{"formula": "monoclinic AgHg2InSe4", "sg": "Cm, no. 8", "xc": "DFT (PBEsol)", "isotropic shear modulus μ (Hill approximation) [GPa]": 13.66, "Young's modulus (Voigt–Reuss–Hill average) [GPa]": 37.29, "maximum zone-centre vibrational frequency of the computational cell [cm^-1]": 208.3, "ν_VRH": 0.365, "polycrystalline longitudinal elastic wave velocity vl [km s⁻¹]": 3.037, "transverse sound velocity vt of the polycrystalline aggregate [km s⁻¹]": 1.400}
{"formula": "trigonal C4SiTaZr2", "sg": "P3m1, no. 156", "xc": "DFT (r2SCAN)", "average DOS within approximately ±0.2 eV of the Fermi level [states/eV per atom]": 0.381}
{"formula": "CsNdO2", "sg": "R-3m", "case": "at 8 GPa", "measured": "CsNdO2 (P63/mmc) at ambient pressure: volume = 20.03 Å³/atom (diffraction)", "xc": "DFT (PBEsol)", "atomic volume [Å^3/atom]": 18}
{"formula": "trigonal CSe2TaTi", "sg": "P3m1, no. 156", "xc": "rev-vdW-DF2", "enthalpy of formation [eV per atom]": -0.9}
{"formula": "Mg4ZnAl", "sg": "I422", "xc": "PET-OMAD-S (machine-learned potential)", "bulk modulus K [GPa]": 46}
{"formula": "tetragonal AlBaMg", "sg": "I4/mmm, no. 139", "xc": "DFT (PBEsol)", "bulk modulus K [GPa]": 26}
{"formula": "HgZn2Sn2Te5", "sg": "Imm2", "xc": "PET-OMAD-S (machine-learned potential)", "lowest zone-center optical phonon frequency (negative if imaginary) [cm^-1]": -66.65}
{"formula": "orthorhombic GeMg2N4Pb", "sg": "Pmn21, no. 31", "xc": "DFT (PBEsol)", "remark": "doubtful", "⟨ε∞⟩": 7.194, "zero-frequency electronic refractive index (directional average)": 2.682}
{"formula": "tetragonal MnNa2S4Sn", "sg": "I-4, no. 82", "xc": "hybrid DFT (HSE06)", "remark": "doubtful: it relaxed to a cell whose proportions differ from the given one's by over 8%", "hole conductivity effective mass (directional harmonic mean) [m₀]": 1.255, "max. atomic spin moment ms [μ_B]": 4.462}
{"formula": "orthorhombic HfPtRh", "sg": "Imm2, no. 44", "xc": "r2SCAN+SOC", "enthalpy of formation [eV per atom]": -0.8}
{"formula": "monoclinic As2AuCs4Cu", "sg": "C2/m, no. 12", "case": "uniaxial strain ∥ [100]: +0.75%", "xc": "DFT (PBEsol)", "remark": "doubtful", "εs": 14}
{"formula": "tetragonal MnPt4", "sg": "I4/m, no. 87", "xc": "hybrid DFT (HSE06)", "remark": "not the ground state", "bulk modulus K [GPa]": 221}
{"formula": "triclinic BaHfSe3", "sg": "P-1, no. 2", "xc": "optPBE-vdW", "remark": "doubtful: the gap is so narrow that the bands may be inverted", "hole conductivity effective mass (directional harmonic mean) [m₀]": 0.332}
{"formula": "cubic Cr3N4Ti", "sg": "Pm-3m, no. 221", "xc": "MACE-MPA-0 (machine-learned potential)", "remark": "not the ground state", "enthalpy of formation [eV per atom]": -0.7}
{"formula": "half-Heusler PtSbSc", "case": "ε_biax = -2% in the (110) plane", "xc": "DFT (r2SCAN)", "atomic volume [Å^3/atom]": 21}
{"formula": "monoclinic BrCa4ISTe", "sg": "P2/m, no. 10", "xc": "hybrid DFT (HSE06)", "atomic volume [Å^3/atom]": 29}